DFT results

We ran DFT-PBEsol on Zn_Al in Ga2AlPSb2 (P3m1) (on 1 of 4 sublattice sites) and found that its cell length a is 4.146 Å, its c is 10.35 Å, its doped-site bond distance d_avg, averaged over the 4 nearest neighbours is 2.564 Å and its per-atom volume change ΔV/V0 is -0.990 %.
We ran rVV10 on Se substituting for I (site 1 of 5) in Pb3BrI5 (P3m1) (1 in 20) and found that its cell length a is 4.547 Å, its c is 20.67 Å, its doped-site bond distance d_avg, averaged over the 3 nearest neighbours is 2.965 Å and its per-atom volume change ΔV/V0 is -1.470 %.
We ran DFT-PBE on Ga_Cd in CdNiS2 (P3m1) (dopant: Ga, 25%) and found that its cell length a is 3.829 Å, its c is 6.370 Å, its doped-site bond distance d_avg, averaged over the 4 nearest neighbours is 2.319 Å and its per-atom volume change ΔV/V0 is -3.169 %.
We ran DFT-PBE on Ti_Y in YScN2 (C2/m) (dopant: Ti, 12.5%) and found that its cell length a is 10.96 Å, its length of lattice vector b is 3.305 Å, its c is 5.745 Å, its doped-site bond distance d_avg, averaged over the 6 nearest neighbours is 2.239 Å and its per-atom volume change ΔV/V0 is -2.709 %.
We ran DFT-PBE on MnCo2Ni (Pmm2) and found that its cell length a is 2.517 Å, its length of lattice vector b is 3.501 Å, its c is 5.033 Å, its density ρ is 8.670 g/cm3, its average nearest-neighbor distance ⟨dNN⟩ is 2.463 Å and its min. internuclear distance is 2.455 Å.
When cubic rubidium trifluorocadmate (Pm-3m) is calculated with DFT-PBEsol, the cell length a is 4.419 Å. In the lab, it shows a = 4.399 Å (cubic perovskite).
When Cd_Sb (next to 6 Se) in GeSb2Se2Te2 (R3m) (on 1 of 8 sublattice sites) is calculated with rev-vdW-DF2, the cell length a is 4.130 Å, the doped-site bond distance d_avg, averaged over the 6 nearest neighbours is 2.874 Å and the per-atom volume change ΔV/V0 is -1.216 %.
We ran rev-vdW-DF2 on Se_Cl in WZrSb2Cl2 (P-6m2) (dopant: Se, 12.5%) (remark: doubtful: the cells may differ in a second way, such as a distortion that only some of them made, so their differences needn't come from the stated change) and found that its cell length a is 3.350 Å, its c is 14.46 Å, its doped-site bond distance d_avg, averaged over the 3 nearest neighbours is 2.638 Å and its per-atom volume change ΔV/V0 is 2.387 %.
When YSi2TaO8 (I-4m2) is calculated with DFT-PBE, the cell length a is 6.735 Å and the c is 5.997 Å.
When 1T-TiSSe (P3m1) is calculated with rVV10, the cell length a is 3.505 Å, the c is 5.937 Å, the density ρ is 4.176 g/cm3, the average nearest-neighbor distance ⟨dNN⟩ is 2.487 Å and the average interlayer spacing is 5.937 Å.
When tetragonal plumbous oxide is calculated with rev-vdW-DF2, the cell length a is 4.033 Å, the c is 5.043 Å, the density ρ is 9.040 g/cm3, the average nearest-neighbor distance ⟨dNN⟩ is 2.341 Å and the average bond length from Pb to its 4 closest atoms is 2.341 Å. In the lab, PbO (P4/nmm) shows a = 3.964 Å (litharge (red, α, B10 type)) and a density of 9.14 g/cm³ (litharge, tetragonal, specific gravity).
We ran DFT-PBEsol on Cd_Ga (next to 1 As and 3 Sb) in InGa2SbAs2 (P3m1) (dopant: Cd, 12.5%) and found that its cell length a is 4.211 Å, its c is 10.48 Å, its doped-site bond distance d_avg, averaged over the 4 nearest neighbours is 2.674 Å and its per-atom volume change ΔV/V0 is 0.994 %.
We ran DFT-PBE on O3-NaTiO2 (R-3m) and found that its cell length a is 2.999 Å and its c is 16.61 Å. As measured, it has a = 3.045, c = 16.262 Å (295 K, powder diffraction).
We ran DFT-PBEsol on In_Zn (site 3 of 3) in MgZnO2 (C2) (on 1 of 9 sublattice sites) and found that its cell length a is 4.605 Å, its length of lattice vector b is 13.79 Å, its c is 4.591 Å, its doped-site bond distance d_avg, averaged over the 4 nearest neighbours is 2.100 Å and its per-atom volume change ΔV/V0 is 2.472 %.
We ran DFT-PBEsol on hcp Tc (P63/mmc) and found that its cell length a is 2.723 Å, its c is 4.352 Å, its density ρ is 11.64 g/cm3, its average nearest-neighbor distance ⟨dNN⟩ is 2.684 Å and its min. internuclear distance is 2.684 Å. Experimentally, it has a = 2.735, c = 4.391 Å (hexagonal) and a density of 11.5 g/cm³ (at STP).
We ran r2SCAN+D3(BJ) on Sb_Se (site 2 of 3) in W2Mo2S5Se3 (P3m1) (dopant: Sb, 11.1%) and found that its cell length a is 3.214 Å, its c is 25.50 Å, its doped-site bond distance d_avg, averaged over the 3 nearest neighbours is 2.774 Å and its per-atom volume change ΔV/V0 is 0.895 %.